Computed values

[GGA-PBE] TaV2MoO6 [R3]: net magnetic moment μ = 0.31 μ_B/atom
[revTPSS] cubic TiNbMoAl [F-43m]: cell volume per atom = 16.1 Å3/atom
[WC] hcp Sn [P6_3/mmc], at p = 1.5 GPa (remark: doubtful): mean carrier speed at the Fermi energy = 13.00 10⁵ m/s
[PET-MAD-S 1.6 (machine-learned potential)] rhombohedral B2NP [R3m]: cell volume per atom = 8.8 Å3/atom
[GGA-PBEsol] rhombohedral GeSe: cell volume per atom = 21.7 Å3/atom [experiment: GeSe (Pnma): volume 22.57 Å³/atom (diffraction)]
[DFT-LDA] trigonal WRu3N4 [P-3m1], constrained to the WMo3N4 lattice: electronic density of states near the Fermi level (within about 0.2 eV) = 0.906 states/eV per atom
[GGA-PBE] trigonal CoRh [P3m1]: electronic density of states near the Fermi level (within about 0.2 eV) = 1.316 states/eV per atom, near-EF spin polarization = -17.09 %, largest atomic spin magnetic moment = 1.819 μ_B
[GGA-PBEsol] cubic ordered Sr0.5Ca0.5Zr0.5Ti0.5O3 [F-43m]: computed minimum direct band gap = 2.377 eV